monoclinic Sn$_2$TeSe$_5$S (space group Cm, #8) / MS0 (remark: doubtful: it includes the strain energy of another functional's geometry) / ΔH$_{mix}$ relative to Sn$_2$TeS$_6$ (P$\bar{3}$1m) and Sn$_2$TeSe$_6$ (P$\bar{3}$1m): 1.393 meV/atom
orthorhombic Sc$_2$Y$_2$As$_3$S (space group Cmmm, #65) / HSE06 hybrid DFT / computed electronic band gap: 0.0 eV
trigonal Ga$_2$InN$_2$As (space group P3m1, #156) / DFT-LDA / electronic density of states near the Fermi level (within about 0.2 eV): 0.095 states/eV per atom
tetragonal titanium germanide (Ti$_2$Ge) (space group I4/mcm, #140) / GGA-PBEsol / phonon-induced electrical resistivity parallel to the basal plane at 300 K: 37.11 micro-ohm cm / phonon-induced electrical resistivity in the c direction at 300 K: 17.36 micro-ohm cm / e-ph coupling constant: 0.271 / electronic mean free path at T = 300 K: 6.982 nm
orthorhombic sodium aluminum phosphide (Na$_3$AlP$_2$) (space group Ibam, #72) / GGA-PBEsol / min. optical phonon freq. at Γ (imag. as negative): 65.02 cm-1
orthorhombic Ga$_3$InPSb$_3$ (space group Pmm2, #25) / HSE06 hybrid DFT (remark: without LO-TO splitting) / highest optical phonon frequency at Γ: 316 cm-1
orthorhombic Y-Ir-Li compound Y$_2$Ir$_2$Li (space group Immm, #71) / r2SCAN meta-GGA / heat of formation: -0.7 eV atom⁻¹
monoclinic strontium gallium hydride (SrGaH$_5$) (space group P2$_1$, #4) / evGW0@r2SCAN / computed electronic band gap: 5.1 eV
Ag2Al2STeSe2 (space group C2) / r2SCAN meta-GGA / heat of formation: -0.7 eV atom⁻¹
tetragonal Rh-Zn-In compound Rh$_2$ZnIn (space group P4/mmm, #123), constrained to the Rh$_2$ZnAl lattice / BEEF-vdW / electronic density of states near the Fermi level (within about 0.2 eV): 0.302 states/eV per atom / mean Fermi velocity ⟨v$_F$⟩: 6.367 10⁵ m/s
trigonal Mg$_2$SeBr$_2$ (space group P$\bar{3}$m1, #164) / HSE06+D3(BJ) / computed electronic band gap: 4.0 eV
orthorhombic K$_3$CsH$_3$Br (space group Pmmm, #47) / r2SCAN meta-GGA / mean clamped-ion dielectric constant: 2.607 / direction-averaged n(0): 1.615
rhombohedral Zn$_4$HgS$_4$Te (space group R3m, #160) / HSE06 hybrid DFT / computed electronic band gap: 0.9 eV
tetragonal CaNaAsO$_4$ (space group I$\bar{4}$, #82) / r2SCAN meta-GGA (remark: doubtful: two programs disagree under PBEsol) / directionally averaged hole effective mass (harmonic mean): 6.582 m₀
cubic rhenium germanide (ReGe) (space group P2$_1$3, #198), constrained to the ReSi lattice / r2SCAN meta-GGA / electronic density of states near the Fermi level (within about 0.2 eV): 0.616 states/eV per atom
tetragonal Zr-In-Ga compound Zr$_4$InGa (space group I422, #97) / DFT-LDA / electronic density of states near the Fermi level (within about 0.2 eV): 1.039 states/eV per atom
NbW3 (space group Immm) / r2SCAN meta-GGA / shear sound speed (polycrystalline): 2.765 km/s / Debye temperature from elastic constants: 362.3 K
monoclinic ScPSe$_3$ (space group P2$_1$/m, #11) / SCAN+rVV10 / computed minimum direct band gap: 0.570 eV
Zr4C2SbP (space group P-6m2) / HISS / volume: 17 Å^3/atom
AgAlSnS4 (space group I-4) / MACE-MPA-0+D3(BJ) (machine-learned potential) / K$_0$: 37 GPa
elpasolite (AlK$_2$NaF$_6$) / r2SCAN meta-GGA / min. optical phonon freq. at Γ (imag. as negative): 64.26 cm-1 / mean clamped-ion dielectric constant: 1.946 / direction-averaged n(0): 1.395 / optical birefringence (extraordinary minus ordinary): 0.000 [experiment: refractive index 1.376 (at 589 nm)]
rhombohedral magnesium cadmium sulfide (MgCd$_4$S$_5$) (space group R3m, #160), -3.6% biaxial strain in (11$\bar{2}$0), no Poisson relaxation / PET-MAD-S 1.6 (machine-learned potential) (remark: without LO-TO splitting) / highest optical phonon frequency at Γ: 407 cm-1
orthorhombic zirconium titanium gallium nitride (ZrTi$_5$Ga$_2$N$_2$) (space group Amm2, #38) / r2SCAN meta-GGA / heat of formation: -1.2 eV atom⁻¹
monoclinic AgLiAsCl$_6$ (space group C2, #5) / DFT-LDA (remark: doubtful: it includes the strain energy of another functional's geometry) / heat of formation: -1.0 eV atom⁻¹
tetragonal Ca-Ti-Cu compound CaTiCu$_2$ (space group P4/mmm, #123) / HSE06 hybrid DFT / computed electronic band gap: 0.0 eV
monoclinic tin silicide (SnSi$_3$) (space group Cm, #8), under biaxial strain of +3% in the (001) plane / SevenNet-0 (machine-learned potential) / volume: 24 Å^3/atom
cubic Ir-Sn compound Ir$_7$Sn (space group Fm$\bar{3}$m, #225) / PET-MAD-S 1.6 (machine-learned potential) (remark: without LO-TO splitting) / highest optical phonon frequency at Γ: 223 cm-1
PdCu7 (space group Fm-3m) / HISS / volume: 12 Å^3/atom
rhombohedral Al$_5$GaN$_5$As (space group R3, #146) / PET-OMAD-S (machine-learned potential) / heat of formation: -1.0 eV atom⁻¹
LiCaCoH6 (space group F-43m) / LAK / volume: 9 Å^3/atom
tetragonal ScSr$_2$O$_3$Cl (space group P4/nmm, #129) / GGA-PBEsol (remark: without LO-TO splitting) / highest optical phonon frequency at Γ: 650 cm-1
orthorhombic Zn$_2$SiO$_4$ (space group Pbam, #55) / r2SCAN meta-GGA / heat of formation: -2.1 eV atom⁻¹ [experiment: Zn2SiO4 (R-3): formation enthalpy -1643.1 kJ/mol, or -2.4328 eV/atom (298 K)]